{"compound": "ordered In₀.₅Ga₀.₅AlSe₃", "space_group": "R3", "system": "uniaxially strained by +2% along [11-20]", "method": "PET-MAD-S 1.6 (machine-learned potential)", "mean atomic volume [Å3/atom]": 22}
{"compound": "Li2ClI", "space_group": "Amm2", "method": "rev-vdW-DF2", "mean atomic volume [Å3/atom]": 24}
{"compound": "N₄VZr₃", "space_group": "Pm-3m", "system": "(001) plane strained biaxially by -0.5%", "method": "DFT (PBE)", "mean atomic volume [Å3/atom]": 11}
{"compound": "cotunnite-type H₂Sr", "space_group": "Pnma", "method": "optB88-vdW", "mean atomic volume [Å3/atom]": 15, "observed": "volume = 14.93 Å³/atom (293 K, diffraction)"}
{"compound": "ordered Ga₀.₅Al₀.₅P", "space_group": "Pmc2₁", "system": "uniaxially strained by -1.2% along [001]", "method": "GFN1-xTB (tight binding)", "mean atomic volume [Å3/atom]": 22}
{"compound": "O₄SnTi", "space_group": "Pnc2", "method": "PET-MAD-S 1.6 (machine-learned potential)", "mean atomic volume [Å3/atom]": 11}
{"compound": "Si₈Ta₃Ti", "space_group": "C222", "method": "WC", "mean atomic volume [Å3/atom]": 14}
{"compound": "O₆PbSnZr₂", "space_group": "Pmm2", "method": "MACE-MPA-0 (machine-learned potential)", "mean atomic volume [Å3/atom]": 15}
{"compound": "ILiO₄", "space_group": "I4₁/a", "method": "DFT (PBE)", "remark": "doubtful", "mean atomic volume [Å3/atom]": 15, "observed": "ILiO4 (P21/c): volume = 14.40 Å³/atom (diffraction)"}
{"compound": "CGe₂Si₉", "space_group": "P3m1", "method": "DFT (PBEsol)", "mean atomic volume [Å3/atom]": 19}
{"compound": "CdPSe₃", "space_group": "R-3", "system": "(0001) plane strained biaxially by -1%", "method": "r2SCAN+D3(BJ)", "mean atomic volume [Å3/atom]": 24}
{"compound": "CoNiRu₂Si₈", "space_group": "Cm", "system": "uniaxially strained by -3% along [001]", "method": "r2SCAN meta-GGA", "mean atomic volume [Å3/atom]": 13}
{"compound": "CHfN₃Zr₃", "space_group": "Amm2", "system": "uniaxially strained by -1.2% along [001]", "method": "DFT (PBE)", "mean atomic volume [Å3/atom]": 12}
{"compound": "O₂Ti-II", "system": "uniaxially strained by +1.6% along [001]", "method": "optB88-vdW", "mean atomic volume [Å3/atom]": 11, "observed": "unstrained O2Ti (P42/mnm): volume = 10.41 Å³/atom (diffraction)"}
{"compound": "HfMg₄O₈Sn", "space_group": "P2/m", "method": "r2SCAN meta-GGA", "mean atomic volume [Å3/atom]": 11}
{"compound": "ordered Sn₀.₅Si₀.₅TiO₄", "space_group": "Cmm2", "method": "r2SCAN+rVV10", "mean atomic volume [Å3/atom]": 10}
{"compound": "Ag", "space_group": "R-3m", "method": "DFT (PBEsol)", "mean atomic volume [Å3/atom]": 17, "observed": "Ag (Fm-3m): volume = 17.05 Å³/atom (293 K, diffraction)"}
{"compound": "TiNiAl2", "space_group": "Fm-3m", "method": "DFT (PBE)", "mean atomic volume [Å3/atom]": 14}
{"compound": "CuSSeV", "space_group": "Pmm2", "system": "(001) plane strained biaxially by +0.5%", "method": "DFT-LDA", "mean atomic volume [Å3/atom]": 19}
{"compound": "Ga3Al2AsSb4", "space_group": "Cm", "method": "MACE-MPA-0+D3(BJ) (machine-learned potential)", "mean atomic volume [Å3/atom]": 28}
{"compound": "O₆RuSr₂Zr", "space_group": "P4/mmm", "method": "DFT (PBE)", "mean atomic volume [Å3/atom]": 13}
{"compound": "InN₃Sc₂", "space_group": "I4/mmm", "method": "DFT (PBEsol)", "mean atomic volume [Å3/atom]": 12}
{"compound": "BCNbV", "space_group": "R3m", "method": "r2SCAN meta-GGA", "mean atomic volume [Å3/atom]": 11}
{"compound": "MgO", "space_group": "P6₃mc", "method": "SevenNet-0 (machine-learned potential)", "mean atomic volume [Å3/atom]": 12, "observed": "MgO (Fm-3m): volume = 9.34 Å³/atom (300 K, diffraction)"}